Simulation summary

Co2Pd2Cu3 (Imm2) by PBEsol+DMFT -> largest local d moment surviving at long times in the paramagnet 1.694 μB, largest equal-time local magnetic moment of any d shell 1.882 μB
Pb4SnSTe4 (R-3m) by DFT-PBEsol -> computed smallest direct gap 0.352 eV
NbSe (P63/mmc) by PET-OMAD-S (machine-learned potential) -> atomic volume 17 Å³/atom
CH3I (P21/c) by PET-OMat-S+D3(BJ) (machine-learned potential) (remark: doubtful: it relaxed to a cell whose proportions differ from the given one's by over 8%) -> formation energy -0.2 eV/atom
In3Ga3P5As (P3m1), +2% uniaxial strain along [1-100], other dimensions held by HSE06@PBE -> computed smallest direct gap 1.151 eV
CaZn2Si2 (I4/mmm) by DFT-PBEsol -> density of states within about 0.2 eV of the Fermi energy 0.205 states/eV per atom
Ag2Al (C2/c) by DFT-r2SCAN -> density of states within about 0.2 eV of the Fermi energy 0.286 states/eV per atom
Y2Ni3TlGe4 (P-4m2) by DFT-HSE06 -> density of states within about 0.2 eV of the Fermi energy 0.262 states/eV per atom
FeIr2Ge (Fm-3m) by vdW-DF2 -> density of states within about 0.2 eV of the Fermi energy 1.411 states/eV per atom, Fermi velocity averaged over the Fermi surface 2.087 10⁵ m/s, spin polarisation near the Fermi level -60.19 %, maximum atom-resolved spin moment 2.949 μB
ScICl (P1), -1.5% biaxial strain in the (001) plane by r²SCAN+D3(BJ) -> unit-cell parameter a 7.371 Å, b lattice parameter 7.477 Å, length of lattice vector c 7.838 Å, crystal density 4.007 g/cm³, average nearest-neighbor distance ⟨dNN⟩ 2.680 Å, shortest Cl–neighbor distance in the first coordination shell 2.539 Å
VSn3Se8 (P-3m1) by TM -> density of states within about 0.4 eV of the Fermi energy 0.312 states/eV per atom, spin polarisation near the Fermi level 67.54 %, maximum atom-resolved spin moment 1.546 μB
C54H58Sn2 (P-1) by rVV10 (remark: doubtful) -> hole conductivity effective mass (directional harmonic mean) 1.865 m₀
IrCoPbO6 (P-31m) by mBEEF (remark: doubtful: it includes the strain energy of another functional's geometry) -> ΔE relative to the P312 configuration 75.49 meV atom⁻¹
MgCu2GeSe4 (I-42m) by DFT-r2SCAN -> atomic volume 23 Å³/atom
Pb2HgS2Te (Cm) by DFT-r2SCAN -> atomic volume 30 Å³/atom
Ca2MgHgAs4 (I-4m2), on the lattice of Ba2MgHgAs4 by mBEEF -> density of states within about 0.2 eV of the Fermi energy 0.235 states/eV per atom
Ga7AlTe3Se5 (P3m1) by r²SCAN+D3(BJ) -> unit-cell parameter a 3.877 Å, length of lattice vector c 32.80 Å, crystal density 5.027 g/cm³, average nearest-neighbor distance ⟨dNN⟩ 2.487 Å, shortest Te–neighbor distance in the first coordination shell 2.608 Å, largest Te–ligand distance in the first coordination shell 2.612 Å
MgCu5S5Se (P3m1), +1.5% biaxial strain in the (0001) plane, other dimensions held by MS-PBEl -> density of states within about 0.4 eV of the Fermi energy 0.717 states/eV per atom, E_strain 2.664 meV atom⁻¹, average in-plane stress (σxx + σyy)/2 (tensile > 0) 2.408 GPa
W4Cr9 (R-3m), -0.8% biaxial strain in the (0001) plane by r²SCAN+rVV10 -> atomic volume 13 Å³/atom
HfNiGa (P-62m) by DFT-r2SCAN -> density of states within about 0.2 eV of the Fermi energy 0.281 states/eV per atom
VW3S4Se4 (Imm2) by PBEsol+DMFT -> largest local d moment surviving at long times in the paramagnet 0.298 μB, largest equal-time local magnetic moment of any d shell 1.822 μB, ratio of the quasiparticle effective mass to the band mass 1.169
Fe3CoMn2 (C2/m) by DFT-PBEsol (remark: doubtful) -> net magnetization 0.2 μ_B/atom
C2Cl4N3P (Cmcm), at 1 GPa by r²SCAN+rVV10 -> hole conductivity effective mass (directional harmonic mean) 1.590 m₀
Li2HfZr3N6 (Cm), at 2 GPa by DFT-HSE06 -> computed smallest direct gap 2.886 eV
Mn2SiSe4 (I-42m) by DD-r²SCANH -> computed smallest direct gap 3.229 eV, maximum atom-resolved spin moment 4.349 μB
ZnCdGe2P2As2 (C2), +4.5% shear strain between [010] and [100] by DFT-PBEsol (remark: doubtful: the gap is so narrow that the bands may be inverted) -> hole conductivity effective mass (directional harmonic mean) 0.089 m₀
cubic GaN, -1.6% uniaxial strain along [110] by HSE06@PBE -> computed electronic band gap 3.0 eV; vs measured: unstrained GaN (F-43m): band gap = 3.28 eV
B2S2O9 (C2), at 6 GPa by HSE06+D3 -> atomic volume 10 Å³/atom
SnI2 (Pnma) by HSE12s -> computed electronic band gap 2.6 eV; vs measured: SnI2 (C2/m): optical gap = 2.57 eV (the direct exciton band, at 13 K, by polarised reflectivity, on a single crystal)
Co4PtAl5 (P4/mmm), -0.8% biaxial strain in the (001) plane by DFT-r2SCAN -> density of states within about 0.2 eV of the Fermi energy 0.277 states/eV per atom, E_strain 1.532 meV atom⁻¹, average in-plane stress (σxx + σyy)/2 (tensile > 0) -2.618 GPa
La6InGe2 (P-62m) by DFT (LDA) -> density of states within about 0.2 eV of the Fermi energy 1.155 states/eV per atom
Mg8TiSi3O16 (Pm) by DFT-PBEsol -> CBM effective mass 0.61 m₀